Computed values

Formula	Space group	Case	experiment	Theory	Remark	Result
Hf6RuAl2	P-62m	neutral Ru-on-Hf antisite (13-fold site), 27-atom cell, from the pure elements	-	PBEsol	-	formation energy 0.49 eV
ordered Cd$_{0.25}$Zn$_{0.75}$O	No. 31	substitutional copper on the cadmium site (Cu$_{\mathrm{Cd}}$), 1 in every 4 substituted	Cd0.25Zn0.75O (alloy, P63mc): band gap = 2.46 eV (film, near-band-edge luminescence)	HSEsol	-	calculated widest gap near the Fermi level 1.975 eV; calculated gap between filled and empty levels 1.975 eV; net spin moment of the cell 1 μB; largest spin moment on one atom 0.768 μB
ordered GaTe$_{0.5}$Se$_{0.5}$	No. 12	2D form, 2 layers thick	GaTe0.5Se0.5 (alloy, monoclinic, C2/m): band gap = 1.8 eV (nanostructure, photoluminescence)	HSE12	-	calculated smallest direct gap 2.158 eV; hole mass (harmonic mean over directions) 2.090 m_e
Eu$_2$PBr	No. 166	-	-	MS-PBEl	-	net magnetic moment 3.50 μB/atom
Sr$_2$SeBr$_2$	-	2D form	-	TASK	-	ionization energy 7.14 eV
BiHfMg	No. 139	-	-	r²SCAN	-	density of states within about 0.4 eV of the Fermi level 0.426 states/eV per atom
Rb2MgMnF6	Fm-3m	neutral Li interstitial, 40-atom cell	-	MS-PBEl	-	net spin moment of the cell 19.07 μB; largest spin moment on one atom 4.441 μB
rubidium hexafluorohafnate(11$\bar{2}$0) surface	No. 164	thickness t = 12.2 Å	-	PBEsol	-	electron affinity 1.81 eV
Ca$_8$As$_4$BrClI$_2$	No. 10	-	-	HSE06	-	energy of mixing from Ca4As2BrI and Ca4As2ClI in the R-3m structure 1.145 meV/atom
ZrLiSe$_2$	-	(11$\bar{2}$0) surface slab, around 11 angstroms thick, outermost selenium swapped out for sulfur	-	r²SCAN	-	density of states within about 0.2 eV of the Fermi level 0.336 states/eV per atom
Al$_2$In$_2$AsSb$_3$	No. 156	-	-	PBEsol	-	volume 30.3 Å³/atom
Mg3Ir2ZnSi2	P3m1	Cu substituting for Mg (next to 4 Ir, 4 Mg and 3 Si), 1 in 12	-	rVV10	doubtful: it includes the strain energy of another functional's geometry	substitution energy 0.60 eV
Ni$_2$TiSc	No. 123	substitutional platinum on the nickel site (Pt$_{\mathrm{Ni}}$), 6.25% Pt substitution	-	PBEsol+DMFT	-	largest lasting moment of a d shell in the paramagnet 0.132 μB; largest instantaneous moment of a d shell 1.636 μB
Cu$_2$RhSc$_3$	-	(10$\bar{1}$0) surface slab, approx. thickness: 8 Å, orientation: {211} (parent cubic basis), substitution: Ni for outermost Cu	-	HISS+SOC	-	calculated band gap 0.00 eV
CuAu2Te4	C2/m	(110) surface, 7.9 Å film	-	HSE06	-	density of states within about 0.2 eV of the Fermi level 0.293 states/eV per atom
Ga$_3$In$_2$AsSb$_4$(100) surface	No. 44	thickness t = 4.4 Å	-	r²SCAN	-	mean distance to the nearest neighbour 2.594 Å; distance between the film's outermost nuclei 3.393 Å; shortest distance between two atoms 2.392 Å
BaAg2InSn	Imm2	(100) surface, 9.4 Å film	-	SG4	-	work function 3.03 eV
Ni$_3$Mg$_2$As(10$\bar{1}$0) surface	No. 194	thickness t = 8.6 Å	-	HSE06	-	density of states within about 0.2 eV of the Fermi level 0.307 states/eV per atom
Au$_7$Ni	No. 225	substitutional indium on the gold site (In$_{\mathrm{Au}}$) (next to 10 Au and 2 Ni), 1 in every 28 substituted	-	HSE06	-	density of states within about 0.4 eV of the Fermi level 0.269 states/eV per atom
InBiSe$_3$(100) surface	No. 62	thickness t = 9.8 Å	-	r²SCAN	-	electron affinity 5.16 eV
TiSi2C3	Imm2	-	-	PET-OMat-S+D3(BJ) (machine-learned potential)	-	shear modulus (Hill average) 87.43 GPa; Young's modulus (Hill average) 228.2 GPa; Poisson's ratio (Hill average) 0.305; longitudinal speed of sound in a polycrystal 9.487 km/s; transverse speed of sound in a polycrystal 5.025 km/s; elastic Debye temperature 747.5 K
AuPd$_6$Ba$_2$B	No. 166	-	-	r²SCAN+rVV10+SOC	-	density of states within about 0.4 eV of the Fermi level 0.248 states/eV per atom
YRuGa5	P4/mmm	neutral Ru-on-Y antisite, 28-atom cell, from the pure elements	-	LDA	-	formation energy 4.46 eV
ZrScSe$_3$	No. 188	-	-	PBEsol	-	elastic constant C33 135.8 GPa; elastic constant C44 42.91 GPa; Poisson's ratio (Hill average) 0.195; longitudinal speed of sound in a polycrystal 4.199 km/s; transverse speed of sound in a polycrystal 2.585 km/s; elastic Debye temperature 297.7 K
Ti2TaRu3	Cmmm	(010) surface, 19.5 Å film	-	r²SCAN	-	mean distance to the nearest neighbour 2.639 Å; distance between the film's outermost nuclei 17.76 Å; shortest distance between two atoms 2.532 Å
TiSn$_2$O$_4$	No. 135	substitutional rhodium on the titanium site (Rh$_{\mathrm{Ti}}$), 1 in every 4 substituted	-	PBEsol	-	substitution energy 6.95 eV
Al$_2$B$_3$As$_3$Sb$_2$(010) surface	No. 44	thickness t = 7.5 Å	-	PBEsol	doubtful: the cells may differ in a second way, such as a distortion that only some of them made, so their differences needn't come from the stated change	density of states within about 0.2 eV of the Fermi level 0.198 states/eV per atom
AuRh$_2$La$_5$	No. 69	substitutional silver on the rhodium site (Ag$_{\mathrm{Rh}}$), 1 in every 8 substituted	-	HSE06	-	substitution energy 1.60 eV
ordered Zr$_{0.5}$Ti$_{0.5}$Se$_2$	No. 10	substitutional bismuth on the selenium site (Bi$_{\mathrm{Se}}$) (next to 2 Ti and 1 Zr), 25% Bi substitution	-	LDA	-	density of states within about 0.4 eV of the Fermi level 0.579 states/eV per atom
bismuth orthosilicate	No. 220	substitutional beryllium on the silicon site (Be$_{\mathrm{Si}}$), 1 in every 6 substituted	-	r²SCAN	-	lattice constant a 10.23 Å; mean distance from the doped site to its 4 nearest neighbours 1.648 Å; change in volume per atom -2.266 %
ZrBrCl	-	2D form	-	HISS	-	ionization energy 4.96 eV
In7GaAs5Sb3	Pm	S substituting for As (site 4 of 5), 1 in 10	-	r²SCAN	-	lattice constant a 6.173 Å; lattice constant b 4.447 Å; lattice constant c 17.58 Å; mean distance from the doped site to its 4 nearest neighbours 2.636 Å; change in volume per atom 0.155 %